When CrPt3 (Pm-3m) is measured, the volume is 14.52 Å³/atom (diffraction). AM05 predicts that L12 CrPt3 has an atomic volume of 14.3 Å³ per atom.